Simulation summary

HSE06@PBE gives TlBiF4 (space group P21) a computed max. energy gap near E_F of 4.771 eV and a computed gap between the highest occupied and lowest unoccupied levels of 4.771 eV.

r2SCAN meta-GGA gives the point defect V_Ge⁰ (site 3 of 5) in SiGe5N8 (space group Pm) (28 atoms per supercell) a computed max. energy gap near E_F of 1.331 eV and a computed gap between the highest occupied and lowest unoccupied levels of 0.000 eV.

r2SCANh gives CrF2 (space group P21/c) (-1.2% biaxial strain in the (100) plane) a computed max. energy gap near E_F of 3.152 eV, a computed gap between the highest occupied and lowest unoccupied levels of 3.152 eV and a largest single-site spin moment (m_max) of 3.095 μB. In experiments on unstrained CrF2 (distorted rutile, P21/c), the ordered moment is 4 μB (for Cr).

HSEsol gives BaSrTi2O6 (space group Imm2) a computed max. energy gap near E_F of 3.519 eV and a computed gap between the highest occupied and lowest unoccupied levels of 3.519 eV. In experiments on Ba0.5Sr0.5TiO3 (alloy, Pm-3m), the optical gap is 3.05 eV (film, spin-coated at 5500 rpm on Si, annealed at 850 C, Tauc plot from reflectance).

PBE+D3 predicts that CuPt-ordered InAlP2 (space group R3m) has a computed max. energy gap near E_F of 1.392 eV and a computed gap between the highest occupied and lowest unoccupied levels of 1.392 eV. In the lab, In0.5Al0.5P (zincblende random alloy, F-43m) shows a smallest direct gap of 2.6 eV (film, low-temperature optical absorption).

HSE06+D3(BJ)-ATM gives a neutral Cd interstitial in Cd3HgZn4Se8 (space group R3m) (32-atom cell) a computed max. energy gap near E_F of 0.715 eV and a computed gap between the highest occupied and lowest unoccupied levels of 0.715 eV.

r2SCAN meta-GGA gives the point defect N_O in alpha-Ga2O3 (space group R-3c) (x_N = 4.17%) a computed max. energy gap near E_F of 1.455 eV and a computed gap between the highest occupied and lowest unoccupied levels of 1.439 eV. As measured, undoped Ga2O3 (α, corundum, R-3c) has a band gap of 5.1 eV.

HSE06@PBE predicts that InGa2P3 (space group P63mc) has a computed max. energy gap near E_F of 1.688 eV and a computed gap between the highest occupied and lowest unoccupied levels of 1.688 eV.

AM05 gives the point defect Zr_Lu (next to 6 S) in LuSF (space group R-3m) (x_Zr = 12.5%) a computed max. energy gap near E_F of 1.614 eV and a computed gap between the highest occupied and lowest unoccupied levels of 0.000 eV.

HSE06 hybrid DFT gives GeSi5N8 (space group Pm) a computed max. energy gap near E_F of 5.552 eV and a computed gap between the highest occupied and lowest unoccupied levels of 5.552 eV.

HSE06@PBE gives Sb substituting for Ge in GeSiN2O (space group P1) (1 in 7) (remark: doubtful) a computed max. energy gap near E_F of 1.789 eV.

optB88-vdW gives Mo2SSe3 (space group P3m1) a computed max. energy gap near E_F of 0.557 eV and a computed gap between the highest occupied and lowest unoccupied levels of 0.557 eV.

DFT (PBE) gives GaAl3P3As (space group Cm) (at a (001) biaxial strain of -1%, indices referred to the ordered structure's axes) a computed max. energy gap near E_F of 1.349 eV and a computed gap between the highest occupied and lowest unoccupied levels of 1.349 eV.

PBE+D3 gives the point defect F_i⁰ in Li4NF (space group I41/a) (24 atoms per supercell) a computed max. energy gap near E_F of 2.278 eV and a computed gap between the highest occupied and lowest unoccupied levels of 0.000 eV.

DFT-LDA predicts that the point defect As_S in Ge2SSe (space group Pmn21) (x_As = 25%) has a computed max. energy gap near E_F of 0.517 eV and a computed gap between the highest occupied and lowest unoccupied levels of 0.000 eV. When undoped Ge2SSe (alloy, Pnma) is measured, the band gap is 1.38 eV (polarised absorption and photoreflectance).

HSE06@PBE gives 2H-WSSe (space group P63mc) a computed max. energy gap near E_F of 1.282 eV and a computed gap between the highest occupied and lowest unoccupied levels of 1.282 eV. Experimentally, WSSe (P3m1) has an optical gap of 1.89 eV (film, 1 layer, 4 K, reflectance contrast and photoluminescence).

r2SCAN meta-GGA predicts that the point defect C_Si⁰ in TiSi2C3 (space group I-4m2) (54 atoms per supercell) has a computed max. energy gap near E_F of 1.049 eV and a computed gap between the highest occupied and lowest unoccupied levels of 1.049 eV.

DFT (PBE) gives ScAlN2 (space group P3m1) a computed max. energy gap near E_F of 2.850 eV and a computed gap between the highest occupied and lowest unoccupied levels of 2.850 eV.

HSE06@PBE predicts that Ga2Al4PAs5 (space group Cm) has a computed max. energy gap near E_F of 1.921 eV and a computed gap between the highest occupied and lowest unoccupied levels of 1.921 eV.

r2SCAN meta-GGA gives the point defect Sb_Ge (2-fold site) in Ge2STe (space group Pm) (+0.8% biaxial strain in the (001) plane (indexed on the ordered cell), 1 in 16) (remark: doubtful) a computed max. energy gap near E_F of 0.325 eV.

DFT (PBEsol) gives the point defect Si_Ga (next to 1 As and 3 Sb) in Ga3Al3As5Sb (space group P3m1) (x_Si = 8.33%) a computed max. energy gap near E_F of 0.215 eV and a computed gap between the highest occupied and lowest unoccupied levels of 0.000 eV.

DFT-LDA predicts that the point defect V_C⁰ (4-fold site) in PbSi4C5 (space group I-4) (30 atoms per supercell) (remark: doubtful: the moment doesn't fit the electron count, so bands are partly filled on this k-mesh) has a computed max. energy gap near E_F of 1.499 eV and a computed gap between the highest occupied and lowest unoccupied levels of 0.000 eV.

PBE0@PBE gives Al2Se2ClBr (space group Pmm2) (at a (001) biaxial strain of -1.2%, indices referred to the ordered structure's axes) a computed max. energy gap near E_F of 2.541 eV and a computed gap between the highest occupied and lowest unoccupied levels of 2.541 eV.

HSE06@PBE predicts that La3YO6 (space group P3m1) has a computed max. energy gap near E_F of 5.711 eV and a computed gap between the highest occupied and lowest unoccupied levels of 5.711 eV.

HSE06 hybrid DFT gives a sheet of InGaSeTe a computed max. energy gap near E_F of 2.234 eV and a computed gap between the highest occupied and lowest unoccupied levels of 2.234 eV.

r2SCAN+rVV10 gives NaLiNb2O6 (space group R3) a computed max. energy gap near E_F of 3.691 eV and a computed gap between the highest occupied and lowest unoccupied levels of 3.691 eV.

DFT (PBEsol) predicts that YNbO4 (space group P2/c) has a computed max. energy gap near E_F of 3.395 eV and a computed gap between the highest occupied and lowest unoccupied levels of 3.395 eV. When YNbO4 (monoclinic fergusonite, C2/c) is measured, the band gap is 4.55 eV (powder, UV-vis diffuse reflectance).

rev-vdW-DF2 predicts that the point defect P_O in AlOCl (space group Pmmn) (sublattice concentration 1/8) has a computed max. energy gap near E_F of 3.046 eV and a computed gap between the highest occupied and lowest unoccupied levels of 0.117 eV.

HSE06+D3(BJ) gives Ti6Si6C11As (space group Cm) (two solute atoms far from each other) a computed max. energy gap near E_F of 1.265 eV and a computed gap between the highest occupied and lowest unoccupied levels of 0.202 eV.

PBE+D3(BJ) predicts that As substituting for S in WMoS2Se2 (space group P-6m2) (1 in 8) has a computed max. energy gap near E_F of 0.545 eV and a computed gap between the highest occupied and lowest unoccupied levels of 0.000 eV. Experimentally, WMoS2Se2 (alloy, P63/mmc) has an optical gap of 1.74 eV (nanostructure, UV-Vis absorbance).

WC gives a neutral F interstitial in LaAlO3 (space group I4/mcm) (40-atom cell) a computed max. energy gap near E_F of 2.148 eV and a computed gap between the highest occupied and lowest unoccupied levels of 1.183 eV. Experimentally, undoped LaAlO3 (R-3c) has a band gap of 5.6 eV (single crystal, optical measurement).

DFT-LDA gives Pb2SeTe (space group Pm) a computed max. energy gap near E_F of 0.541 eV and a computed gap between the highest occupied and lowest unoccupied levels of 0.541 eV. Experimentally, PbSe0.5Te0.5 (alloy, Fm-3m) has a band gap of 0.3 eV (300 K, optical gap).